{"compound": "LaPtSb", "space_group": "P63mc", "method": "r²SCAN", "heat of formation [eV/atom]": -1.3}
{"compound": "Sc2Te3", "space_group": "P2/m", "method": "rev-vdW-DF2", "heat of formation [eV/atom]": -1.2}
{"compound": "Zr3TiO8", "space_group": "I-42m", "method": "r²SCAN", "heat of formation [eV/atom]": -3.6}
{"compound": "HfNiGe", "space_group": "F4̄3m, cubic", "method": "r2SCAN+rVV10", "heat of formation [eV/atom]": -0.8}
{"compound": "PbSn₂O₆", "space_group": "P321, trigonal", "method": "r²SCAN", "heat of formation [eV/atom]": -1.5}
{"compound": "silica (SiO₂)", "space_group": "C2, monoclinic", "lab value": "SiO2 (phase not stated): formation enthalpy -911 kJ/mol (298 K, crystalline)", "method": "r²SCAN", "heat of formation [eV/atom]": -3.0}
{"compound": "ZnGa₂GeN₄", "space_group": "Cmc2₁, orthorhombic", "method": "r²SCAN", "heat of formation [eV/atom]": -0.5}
{"compound": "Zn₂AlAsSe₂", "space_group": "Cmc2₁, orthorhombic", "method": "r2SCAN+rVV10", "heat of formation [eV/atom]": -0.7}
{"compound": "arsenic(III) sulfide (As₂S₃)", "space_group": "Ia3̄, cubic", "lab value": "As2S3 (P21/c): formation enthalpy -91.61 kJ/mol (298 K, fluorine bomb calorimetry)", "method": "r2SCAN+rVV10", "heat of formation [eV/atom]": -0.1}
{"compound": "Cu3Ta7O19", "space_group": "P63", "method": "r2SCAN+U", "heat of formation [eV/atom]": -2.8}
{"compound": "LiNb3", "space_group": "Pm-3n", "method": "r²SCAN", "heat of formation [eV/atom]": 0.4}
{"compound": "LiGa₂Al₄SnAs₇", "space_group": "R3m, rhombohedral", "method": "r²SCAN", "heat of formation [eV/atom]": -0.5}